Formula; Space group; System; Theory; Remark; Result; expt.
Na5Cl3I2; C2/m; (100) surface, 12.3 Å film; HSE06@PBE; -; calculated band gap E_g 4.61 eV; -
Ga2Al3As3Sb2; Cm; -; DFT-PBE; without LO-TO splitting; highest-frequency Γ mode without LO–TO splitting 340 cm-1; -
(010)-oriented Li2RuSb2 surface; Cmcm; film thickness 7.0 Å; DFT (LDA); -; work function φ 3.96 eV; -
Bi2Sb2SeTe5; Pm; atomically thin sheet, 3 monolayers; DFT-HSE06; doubtful; ionization potential 5.07 eV; -
(110)-oriented rutile-type SiO2 surface; -; film thickness 5.9 Å; DFT-r2SCAN; -; E_vac − E_CBM 3.50 eV; SiO2 (amorphous): electron affinity 0.9 eV (300 K, approximate)
(110)-oriented Li2AgSn surface; Fm-3m; film thickness 8.9 Å; MACE-MPA-0 (machine-learned potential); -; surface energy γ 0.54 J m-2; -
NaZnH3; Pm-3m; -; DFT-PBEsol; -; V/N 9.6 A^3/atom; -
Si7C6Ge; Imm2; In substituting for Si (site 3 of 4), 7.14% In; PBE+D3; doubtful: the k-mesh, or the interpolation on it, may be too coarse; average DOS within approximately ±0.4 eV of the Fermi level 0.032 states/eV per atom; -
Mn3Fe2Pt3Ni4; Pm; -; PET-OMat-S (machine-learned potential); not the ground state; K_0 136 GPa; -
wurtzite MgO; -; -; MACE-MPA-0 (machine-learned potential); -; ΔH_f -2.76 eV/atom; MgO (Fm-3m): formation enthalpy -3.118 eV/atom (298 K, Kubaschewski thermochemical tables)
GeSi4C4Sn; R3m; -; DFT-r2SCAN; -; average DOS within approximately ±0.4 eV of the Fermi level 0.116 states/eV per atom; -
(010)-oriented SnGeSTe surface; Cm; film thickness 4.2 Å; HSE06@PBE; -; E_vac − E_CBM 3.57 eV; -
(001)-oriented Mg2Ag surface; I4/mmm; film thickness 10.1 Å; SevenNet-0 (machine-learned potential); -; surface energy γ 0.47 J m-2; -
(101)-oriented Sc2Co surface; I4/mcm; film thickness 10.5 Å; DFT-PBE; -; surface energy γ 1.32 J m-2; -
(10-10)-oriented HgS surface; P63mc; film thickness 7.2 Å; CHGNet 0.3.0+D3(BJ) (machine-learned potential); -; surface energy γ 0.31 J m-2; -
Ni2Ge; P63/mmc; -; MACE-MPA-0 (machine-learned potential); -; V/N 11.9 A^3/atom; -
(110)-oriented RuNiAl2 surface; P4/mmm; film thickness 8.4 Å; DFT-PBE; doubtful: it includes the strain energy of another functional's geometry; surface energy γ 1.91 J m-2; -
Sc2InAlGaN5; Imm2; -; DFT-r2SCAN; -; orientationally averaged effective hole mass (harmonic average) 0.484 mₑ; -
In3GaSb2P2; Cmm2; -; DFT-r2SCAN; -; K_0 56 GPa; -
(11-20)-oriented Sn2GeSeTe2 surface; P3m1; film thickness 8.5 Å; DFT-PBEsol; -; E_vac − E_CBM 4.08 eV; -
4H-SnS2; -; atomically thin sheet, 3 monolayers; DFT (LDA); doubtful; E_vac − E_CBM 5.87 eV; SnS2 (P-3m1): electron affinity 4.2 eV
Ga3AlInAsSb4; Cm; -; PET-OMat-S (machine-learned potential); -; V/N 29.8 A^3/atom; -
ordered Hf0.75Zr0.25O2; P1; neutral missing O atom (site 7 of 8), 24-atom supercell, referenced to the pure elements; revPBE; doubtful: it includes the strain energy of another functional's geometry; formation energy 6.09 eV; -
ordered Ge0.5Si2.5N4; R-3m; neutral missing N atom (next to 4 Si), calculated in a cell of 28 atoms; DFT-PBE; doubtful: the moment doesn't fit the electron count, so bands are partly filled on this k-mesh; "total spin magnetic moment of the cell 0.616 μB; largest single-site spin moment (m_max) 0.111 μB"; -